[HSE06] In2Ga2N3As (space group P3m1): density of states N(E) averaged over approximately EF ± 0.2 eV = 0.055 states/eV per atom
[PBEsol] TiHg (space group Pmma), lattice fixed to that of TiAu: density of states N(E) averaged over approximately EF ± 0.2 eV = 1.117 states/eV per atom, mean magnitude of the group velocity on the Fermi surface = 2.569 10⁵ m/s
[HSE06] ditungsten boride (space group I4/mcm), uniaxial strain ∥ [100]: +4.5%, transverse dimensions constant: density of states N(E) averaged over approximately EF ± 0.2 eV = 0.425 states/eV per atom, strain energy Es = 41.42 meV atom⁻¹, longitudinal stress in uniaxial tension (+) or compression (−) = 22.90 GPa
[PBEsol] TaRhPdAg (space group Pmmm): density of states N(E) averaged over approximately EF ± 0.2 eV = 1.085 states/eV per atom, mean magnitude of the group velocity on the Fermi surface = 2.737 10⁵ m/s, GH = 63.60 GPa, VRH-averaged elastic modulus E = 174.2 GPa, VRH Poisson's ratio = 0.369, longitudinal sound speed in the polycrystalline material = 4.757 km s⁻¹
[r2SCAN] Pd (space group R-3m): density of states N(E) averaged over approximately EF ± 0.2 eV = 2.183 states/eV per atom, mean magnitude of the group velocity on the Fermi surface = 2.376 10⁵ m/s, free-carrier plasma energy averaged over all directions = 6.112 eV, ab-plane unscreened plasma frequency = 6.653 eV, Drude plasma frequency for light polarized along c = 4.851 eV, directionally averaged resistivity–mean free path product = 4.798 10⁻¹⁶ Ω m² [observed: Pd (Fm-3m): plasma energy = 5.5 eV, plasma energy = 5.46 eV (Drude fit by eye to infrared optical constants), plasma energy = 5.67 eV (from infrared Drude fit, optical)]
[r2SCAN] Cu5Al (space group F-43m): density of states N(E) averaged over approximately EF ± 0.2 eV = 0.438 states/eV per atom, free-carrier plasma energy averaged over all directions = 7.823 eV, directionally averaged resistivity–mean free path product = 7.375 10⁻¹⁶ Ω m²
[LDA] L12 titanium trialuminide (space group Pm-3m), uniaxial strain ∥ [110]: +1%, transverse dimensions constant: density of states N(E) averaged over approximately EF ± 0.2 eV = 0.584 states/eV per atom, mean magnitude of the group velocity on the Fermi surface = 5.208 10⁵ m/s, strain energy Es = 1.063 meV atom⁻¹, longitudinal stress in uniaxial tension (+) or compression (−) = 2.218 GPa
[r2SCAN] LaY3Ag2 (space group P4/mmm): density of states N(E) averaged over approximately EF ± 0.2 eV = 1.043 states/eV per atom, free-carrier plasma energy averaged over all directions = 3.641 eV, ab-plane unscreened plasma frequency = 4.038 eV, directionally averaged resistivity–mean free path product = 14.27 10⁻¹⁶ Ω m², ρλ perpendicular to the c-axis = 11.61 10⁻¹⁶ Ω m², out-of-plane (c-axis) ρλ product = 26.37 10⁻¹⁶ Ω m²